Simulation summary

Compound; Symmetry; Case; measured; Theory; Mean atomic volume [Å³/atom]
CdZnTe2; P4/mmm; -; -; PET-OMAD-S (machine-learned potential); 25.0
triiron aluminide; Fm-3m; uniaxial [111] strain of -3.6%; -; PET-OMat-S (machine-learned potential); 11.4
Ba3Au2Zn2P4; P-3m1; biaxially strained by -2% in the (0001) plane; -; optPBE-vdW; 24.4
KSnS2; R-3m; -; volume = 24.89 Å³/atom (diffraction); PET-OMAD-S (machine-learned potential); 24.8
RuCu5Al; R3m; -; -; DFT (r2SCAN); 12.3
HfZr3O8; P422; -; -; DFT-PBEsol; 10.9
BaVO3; Cmmm; -; -; hybrid DFT (HSE06); 11.9
alpha-stannous pyrophosphate; -; -; Sn2P2O7 (P-1): volume = 15.19 Å³/atom (293 K, diffraction); SevenNet-0 (machine-learned potential); 16.2